Computed values

| crystal | space group | system | measured | theory | remark | result |
|---|---|---|---|---|---|---|
| monoclinic W2MoS5Se | Cm | ultrathin sheet, layer count 2 | - | HSE06@PBE | - | calculated min. direct gap 2.196 eV |
| In4Al2Ga2S3Se5 | Pm | - | - | PBEsol+D3(BJ) | doubtful: it includes the strain energy of another functional's geometry | E_f -0.6 eV atom⁻¹ |
| (11-20)-oriented rhombohedral Pb4CdSTe4 surface | R3m | d_slab = 8.8 Å | - | HSE06 hybrid DFT | - | calculated min. direct gap 1.751 eV |
| monoclinic Pt7PdGeSi7 | Pm | neutral vacancy on the Pt sublattice (site 1 of 7), simulation box of 32 atoms | - | DFT (PBEsol) | - | average nearest-neighbor outward relaxation at the defect site -0.112 angstrom; displacement d_max of the most displaced host atom 0.364 angstrom |
| rutile-type RuO2 | - | substitutional N on the O site, 1 of 16 replaced | - | DFT (PBEsol) | - | DOS near E_F (about ±0.4 eV) 0.637 states/eV per atom |
| heazlewoodite (Ni3S2) | - | (0001) surface, d_slab = 7.0 Å | - | DFT (PBEsol) | - | surface formation energy 1.5 J/m^2 |
| monoclinic BaCd2P2 | C2/m | - | BaCd2P2 (P-3m1): band gap 1.46 eV (powder, photoluminescence) | r2SCANh | - | calculated band-gap energy 1.7 eV |
| tetragonal NbC | I4/mmm | - | - | r2SCAN meta-GGA | - | DOS near E_F (about ±0.4 eV) 0.344 states/eV per atom |
| monoclinic ScVAs2Br2 | Pm | ultrathin sheet, layer number N = 1 | - | PBE+D3(BJ) | - | cleavage energy 0.4 J/m^2 |
| WMoTeS3 | - | ultrathin sheet | - | Stillinger-Weber (force field) | - | mixing enthalpy ΔH_mix with respect to WMoTe4 and WMoS4 in the same 2D structure 77.92 meV/atom |
| BaSrHfTiO6 | Pmm2 | - | - | r2SCAN+D3(BJ) | doubtful: the cell and its end members may not have kept one structure | enthalpy of mixing ΔH_mix from the Cm end members BaSrTi2O6 and BaSrHf2O6 7.000 meV/atom |
| wurtzite ZnS | P6_3mc | neutral vacancy on the S sublattice, -1% biaxial strain in the (0001) plane, 36-atom supercell | undoped ZnS (2H, P63mc): band gap 3.91 eV (2 K, gap at Gamma) | HSE06@PBE | - | calculated maximum gap around the Fermi energy 2.830 eV; calculated occupied-unoccupied gap 2.830 eV |
| 1T-PtSe2 | - | ultrathin sheet, layer number N = 1 | - | DFT (PBE) | - | calculated min. direct gap 1.544 eV |
| trigonal In2AlN3 | P3m1 | neutral vacancy on the In sublattice (site 1 of 2), 24-atom cell, μ_i = μ_i(pure element) | - | PET-OMat-S (machine-learned potential) | - | ΔE_f 6.0 eV |
| (11-20)-oriented hexagonal NbS surface | P-6m2 | d_slab = 4.9 Å | - | WC | doubtful: it includes the strain energy of another functional's geometry | surface formation energy 1.2 J/m^2 |
| hexagonal MoRu | P-6m2 | - | - | SevenNet-0 (machine-learned potential) | - | volume 15 A^3/atom |